DFT results

Calculations on Rb₂Ac₂ZnTe₅ (C2/m) with r2SCAN+rVV10 yield a volume of 41 Å³/atom.

With r2SCAN+rVV10, we obtain for CrO(OH) (Pca2₁) a volume of 8 Å³/atom. In the lab, CrO(OH) (Pmn21) shows a volume of 7.82 Å³/atom (diffraction).

With r2SCAN+rVV10, we obtain for Gd₂CBr (P6₃/mmc) a volume of 21 Å³/atom.

With r2SCAN+U, we obtain for CoF4 (P2/c) a largest atomic moment of 2.31 μB, a magnetisation of 0.00 T and a lead of parallel spins over the best other order of -7 meV per magnetic atom.

With PBE linear response, mean field, we obtain for cubic perovskite SrCoO₃ (transition: Curie) a mean-field Curie temperature by linear response of 1026 K.

With DFT-r2SCAN, we obtain for K₃Cu₂O₄ (Cmcm) a density of 3.46 g/cm³, an energy above competing phases of -14 meV/atom and a cohesive energy of 3.63 eV/atom.

With DFT-r2SCAN, we obtain for Ba2BN2Br (R-3m) a density of 4.27 g/cm³, an energy above competing phases of -41 meV/atom and a cohesive energy of 5.12 eV/atom.

With r2SCAN+rVV10, we obtain for MoIBr₃ (P2/m) a formation energy of -0.6 eV/atom.

Calculations on MnPaF6 (Fm-3m) with DFT-HSE06 yield a band gap by HSE06 of 3.49 eV.

With DFT-r2SCAN, we obtain for LuCoGa (P-62m) a volume of 17 Å³/atom.

With DFT-r2SCAN, we obtain for Eu₃V₂O₇ (I4/mmm) a volume of 12 Å³/atom.

Calculations on LiMnTiI6 (P312) with PBEsol+DMFT at 600 K, paramagnetic yield a paramagnet's largest lasting local moment along one axis by DMFT of 4.8 μB.

With r2SCAN+rVV10, we obtain for Th₂N₂Te₃ (Immm) a density of 8.07 g/cm³, an energy above competing phases of 76 meV/atom and a cohesive energy of 5.72 eV/atom.

Calculations on HgCdP2S6 (P-31c) with r2SCAN+rVV10 yield a net magnetic moment of 0.0 μB/atom.

Calculations on KTlSe (F4̄3m) with DFT-HSE06 yield a calculated band gap of 1.8 eV.

Calculations on PbSe (R3̄) with r2SCAN+rVV10 yield a density of 7.56 g/cm³, an energy above competing phases of 121 meV/atom and a cohesive energy of 3.45 eV/atom. In experiments on PbSe (Fm-3m), the density is 8.3 g/cm³ and the cohesive energy is 523 kJ/mol (heats of formation).

With r2SCAN+rVV10, we obtain for Ca₆N (R3̄) a density of 1.79 g/cm³, an energy above competing phases of 39 meV/atom, a cohesive energy of 2.94 eV/atom and a states at Fermi level of 0.78 per eV per atom.

Calculations on Ra2FeMoO6 (P-6m2) with DFT-r2SCAN yield a largest atomic moment of 3.60 μB, a magnetisation of 0.31 T, a size of the spin polarisation at Fermi level of 100 % and a lead of parallel spins over the best other order of 15 meV per magnetic atom.

Calculations on Fe₂TiO₆ (P312) (element: Fe) with PBEsol+U+V (U and V by linear response) yield a largest moment of an atom by PBEsol+U+V of 3.95 μB.

With DFT-r2SCAN, we obtain for CaMnO₄ (I4₁/a) a largest atomic moment of 0.81 μB, a magnetisation of 0.16 T, a size of the spin polarisation at Fermi level of 100 % and a lead of parallel spins over the best other order of 4 meV per magnetic atom.

With DFT-PBE, we obtain for Cs₅GdO₄ (I4̄) a formation energy of -1.6 eV/atom.

Calculations on RbCuCoF₆ (C2/c) with DFT-r2SCAN yield a largest altermagnetic splitting of 0.33 eV, a mean altermagnetic splitting of 0.087 eV and a lead of the best altermagnetic order over the best other of 11.4 meV per magnetic atom.

With PBEsol+DMFT at 600 K with U = 6.6 eV and a fixed double counting, paramagnetic, we obtain for ZrFe₄As₂ (P4₂/mnm) (u: 6.6, double counting: fixed, kelvin: 600) a paramagnet's gap by DMFT of 0.0 eV, a mass enhancement by DMFT of 2.0, an electronic heat capacity coefficient γ by DMFT, per formula unit of 53.6 mJ/(mol K²), a paramagnet's largest lasting local moment along one axis by DMFT of 0.8 μB and a largest instantaneous local moment along one axis by DMFT of 1.93 μB.

Calculations on MgNi3B2 (P6222) with DFT-r2SCAN yield a formation energy of -0.4 eV/atom.

With DFT-r2SCAN, we obtain for Co₃Be₃BP₂ (P6̄2m) a volume of 9 Å³/atom.

Calculations on MnOs₂O₆ (C2/m) with r2SCAN+U yield a calculated least direct gap of 0.48 eV.

Calculations on InSnTe (R-3m) with DFT-r2SCAN yield a density of 5.39 g/cm³, an energy above competing phases of 14 meV/atom and a cohesive energy of 2.93 eV/atom.

With DFT-HSE06, we obtain for tetragonal LaOCl a calculated least direct gap of 5.70 eV.

Calculations on Li₂MgZrO₄ (I4̄m2) with G0W0@r2SCAN, before the exciton yield a calculated band gap by G0W0, before the exciton of 5.64 eV.

With an independent-particle absorption spectrum (r2SCAN+rVV10, shifted to HSE06's gap), we obtain for Cu₂HgI₄ (I4̄2m) (gap: HSE06, wavelength: 1550, thickness: 500) a calculated height of the onset of absorption above the band gap of 0.01 eV, a spread of the onset of absorption between polarisations of 0.00 eV, an absorption coefficient at 1550 nm of 0.00 per μm, a limiting solar efficiency of a film 500 nm thick of 29.3 %, a refractive index at 1550 nm of 2.47 and a birefringence at 1550 nm of 0.012.

With DFT-r2SCAN, we obtain for Co₂BeSi (P2₁) (remark: the magnetic order is undecided) a largest atomic moment of 0.81 μB, a magnetisation of 0.29 T, a size of the spin polarisation at Fermi level of 13 % and a lead of parallel spins over the best other order of 3.6 meV per magnetic atom.

Calculations on Mn₂Ag₁₅O₃ (P3̄m1) with DFT-r2SCAN yield a density of 9.39 g/cm³, an energy above competing phases of 58 meV/atom, a cohesive energy of 3.36 eV/atom and a states at Fermi level of 0.25 per eV per atom.